Calculated properties

- scandium indium nitride (ScInN2) (space group P4/mmm, no. 123): GW (G₀W₀@PBE) calculated E_gap 1.17 eV
- hafnium zirconium vanadium nitride (HfZrVN3) (space group P3m1, no. 156): PBEsol (remark: doubtful) calculated E_gap 0.00 eV
- sodium lithium aluminum oxide (NaLiAl2O4) (space group Pc, no. 7), +2% biaxial strain parallel to (100): HSE06@PBE calculated E_gap 5.51 eV
- strontium tin sulfide (Sr2SnS4) (space group Ama2, no. 40), [100] axis strained uniaxially by +1%: PBEsol calculated E_gap 2.45 eV
- intermetallic Ti3Nb2Al11 (space group P4mm, no. 99): r2SCAN calculated E_gap 0.00 eV
- intermetallic Fe3Co2Ni (space group P-3m1, no. 164): vdW-DF2 calculated E_gap 0.00 eV
- niobium molybdenum sulfide (NbMoS4) (space group R3m, no. 160), [1-100] axis strained uniaxially by +0.8%: GFN1-xTB (tight binding) calculated E_gap 0.00 eV
- sodium lanthanum titanium oxide (NaLaTi2O6) (space group Amm2, no. 38), applied [010]–[001] shear of +5.4%: r2SCAN calculated E_gap 2.76 eV
- strontium lanthanum tantalum arsenide (Sr2LaTaAs4) (space group C2/m, no. 12), [010] axis strained uniaxially by +0.5%: r2SCAN calculated E_gap 0.00 eV
- Ge5Si11 (space group Pm), +1% biaxial strain in the (001) plane: GLLB-SC calculated E_gap 0.85 eV
- Ga2SeTe2, atomically thin sheet: HSEsol calculated E_gap 0.00 eV
- Mo5Si3 (space group I4/mcm), on the lattice of Mo5Ge3: r2SCAN calculated E_gap 0.00 eV; vs observed: unstrained Mo5Si3 (I4/mcm): band gap 0 eV (metallic, no gap)
- copper tin oxide (CuSnO2) (space group P4mm, no. 99), [001] axis strained uniaxially by +1.5%: LDA calculated E_gap 0.00 eV
- lanthanum rhodium arsenide (LaRhAs) (space group I4_1md, no. 109), [110] axis strained uniaxially by +3%: PW91 calculated E_gap 0.00 eV
- GeSSe, atomically thin sheet, +4% in-plane biaxial strain: HSE06 calculated E_gap 1.02 eV
- alpha-NaOH, -4.5% axial strain along [010] at fixed cross-section: LDA calculated E_gap 2.79 eV
- platinum palladium nickel silicide (PtPd2NiSi4) (space group P4mm, no. 99), -2.4% biaxial strain parallel to (001): PBEsol calculated E_gap 0.00 eV
- BaCa2F6 (space group P-3m1): HSE03 calculated E_gap 8.67 eV
- ZnSiO3 (space group Ibam), +1% uniaxial strain along [010], other dimensions held: HSE06@PBE calculated E_gap 5.38 eV
- gallium arsenide (GaAs) (space group F-43m, no. 216), with the lattice vectors of GaP: PBE0 calculated E_gap 2.52 eV; vs observed: unstrained GaAs (ZnS type, F-43m): band gap 1.35 eV (298 K)
- 18H-SiC (space group P3m1, no. 156): PBE calculated E_gap 2.00 eV; vs observed: SiC (4H, P63mc): band gap 3.2 eV (298 K)
- gallium aluminum nitride (GaAl3N4) (space group P3m1, no. 156), -1.5% biaxial strain parallel to (0001): PBEsol calculated E_gap 3.34 eV; vs observed: Al0.75Ga0.25N (alloy, wurtzite, P63mc): band gap 5.25 eV (film, 300 K, deep-UV photoluminescence)
- tantalum niobium phosphide (TaNbP4) (space group Cm, no. 8), +3.6% axial strain along [100] at fixed cross-section: LAK calculated E_gap 0.00 eV
- Sn2GeTe3 (space group P-3m1): HSE06@PBE calculated E_gap 0.38 eV
- WNbCSi (space group R3m, no. 160), +3.6% biaxial strain parallel to (0001): PBEsol calculated E_gap 0.00 eV
- lanthanum yttrium aluminum oxide (LaYAl2O6) (space group P4/mmm, no. 123): GW (G₀W₀@PBE) calculated E_gap 4.61 eV
- 1T-HfSe2 (space group P-3m1, no. 164): HSE06 calculated E_gap 0.90 eV; vs observed: band gap 1.13 eV
- Al3PAs2 (space group P3m1, no. 156): WC calculated E_gap 1.26 eV
- intermetallic AuIn4 (space group I4/mmm, no. 139), with the lattice vectors of CuIn4: PW91 calculated E_gap 0.00 eV
- lead tin telluride (Pb3SnTe4) (space group Cmmm, no. 65): PBE0 calculated E_gap 1.26 eV
- H2SO4 (space group P212121): HSE06@PBE calculated E_gap 8.47 eV
- intermetallic RhCoPt2 (space group C2/m, no. 12), [001] axis strained uniaxially by -2%: PBE calculated E_gap 0.00 eV